At the WC level, SrTa2S5O (Cm) (+1% uniaxial strain along [001]) shows a computed direct gap E_g,dir of 1.288 eV. At the PBEsol level, Cd2Sn2ZnSe5 (R3m, rhombohedral) shows a lowest optical phonon frequency at Γ (imaginary shown as negative) of -29.12 cm⁻¹. At the MACE-MPA-0 (machine-learned potential) level, A15 Ta3Au (Pm-3n) shows a ΔE_f of -0.04 eV/atom. According to LDA, SrPb5Se6 (C2/m) (remark: doubtful: it includes the strain energy of another functional's geometry) has a ΔE_f of -0.76 eV/atom. At the r2SCAN level, vanadium(II) selenide (VSe) (P-6m2, hexagonal) shows a volume of 15.5 A^3/atom. Experiment gives VSe (P63/mmc) a volume of 16.59 Å³/atom (diffraction). At the MACE-MPA-0 (machine-learned potential) level, Ag2In5Al (I4/mmm) (remark: without LO-TO splitting) shows a highest Γ-point phonon frequency of 153 cm⁻¹. According to r2SCAN, Zn7S3SeTe3 (R3m, rhombohedral) has a theoretical density of 5.070 g cm⁻³, an average distance from each atom to its closest neighbor of 2.433 Å, a cell length a of 4.067 Å, a cell length c of 69.66 Å and an average of the 4 shortest interatomic distances from the Zn site of 2.494 Å. At the r2SCAN level, ZnZrF6 (R-3) (-0.8% uniaxial strain along [0001]) shows a ΔE vs. the undeformed cell of 0.048 meV per atom and a longitudinal stress in uniaxial tension (+) or compression (−) of 0.094 GPa.